Computed values

Task: estimate the PET-OMat-S+D3(BJ) (machine-learned potential) result for a free-standing 2D crystal of ordered In₀.₅Ga₀.₅S in P6₃mc, No. 186 (2 layers).
Answer: cleavage energy E_cl 0.31 J/m^2

Q: What does PBEsol give for ordered Zr₀.₅Ti₀.₅O₂ in I4₁/a, No. 88?
A: The formation energy per atom is -3.34 eV atom⁻¹.
In experiments on ZrTiO4 (alloy, Pbcn), the formation enthalpy is -2024 kJ/mol (298.15 K, oxide-melt solution calorimetry).

Q: What does LDA give for WSeTe in P6₃mc, No. 186?
A: The m_e* is 0.46 m_0.

Q: What does PBE give for AgO(101) in P4₂/mmc, No. 131 (5.6 Å film)?
A: The WF is 5.55 eV.

Q: What does LAK give for ZrTaC₂ in P4/mmm, No. 123?
A: The N(E) within ~0.4 eV of E_F is 0.222 states/eV per atom.

Task: estimate the PBE result for Mg₅ZnO₆(101̄0) in P31m, No. 157 (5.0 Å film).
Answer: IP 5.27 eV

Task: estimate the r2SCAN result for Hg₉Zn₉PS₁₇ in P31m, No. 157.
Answer: unit-cell parameter a 6.868 Å and lattice parameter c 19.91 Å

Task: estimate the PBE result for the V_N⁰ defect (next to 6 Zr) in ZrNbN₂ in P3̄m1, No. 164 (32-atom cell, from the pure elements).
Answer: defect formation energy 3.39 eV

Q: What does PBE give for NiPdMn₂ in I4/mmm, No. 139 (remark: not the ground state)?
A: The N(E) within ~0.4 eV of E_F is 0.588 states/eV per atom, the spin polarization near E_F is -29.35 % and the largest local spin magnetic moment μ_spin is 3.634 μ_B.

Q: What does LDA give for WMoS₂Te₂ in Pm, No. 6?
A: The N(E) within ~0.4 eV of E_F is 0.309 states/eV per atom.

Task: estimate the PET-MAD-S 1.6 (machine-learned potential) result for the (11-20) surface of CdHgTe2 in P3m1 (4.6 Å film).
Answer: surface energy per unit area 0.19 J/m^2

Task: estimate the PBE result for Ge substituting for Mn (site 2 of 2) in Li2Mn3NbO8 in C2/m (1 in 6).
Answer: unit-cell parameter a 10.12 Å, b lattice parameter 6.117 Å, lattice parameter c 6.164 Å, mean distance between the dopant and its 6 nearest neighbours 1.968 Å and volume change per atom 0.603 %